crystal; space group; system; theory; remark; result; experiment
Cu2O; Pn-3m; +3% biaxial strain in the (111) plane, other dimensions held; DFT (r2SCAN); doubtful: it includes the strain energy of another functional's geometry; E_strain 32.44 meV per atom; -
ZnBi2SnO6; R3, rhombohedral; -; DFT-PBE; -; V/N 14 Å^3/atom; -
tetragonal perovskite PbTiO3; -; +1.6% [110] uniaxial strain; DFT-PBEsol; -; V/N 13 Å^3/atom; unstrained PbTiO3 (P4mm): volume = 12.67 Å³/atom (158 K, diffraction)
Eu4Ag3InAs4; P-6m2, hexagonal; -; DFT (LDA); doubtful; "density of states N(E) averaged over approximately EF ± 0.4 eV 1.043 states/eV per atom; spin polarisation in the vicinity of the Fermi level 72.23 %"; -
InTe; Fm-3m, cubic; biaxial ε∥ = -3.6%, (001) plane; DFT (r2SCAN); -; V/N 29 Å^3/atom; unstrained InTe (Fm-3m): volume = 29.22 Å³/atom (diffraction)
TiTaNbCo9; P4mm; -2% biaxial strain in the (001) plane; DFT-PBE; -; εzz (z normal to the (001) plane) 1.993 %; -
ScNbZr2F6; Amm2, orthorhombic; pressure: 3 GPa; rVV10; -; V/N 14 Å^3/atom; -
SrAl2TiO6; Imm2, orthorhombic; pressure: 3 GPa; PET-OMat-S (machine-learned potential); -; V/N 10 Å^3/atom; -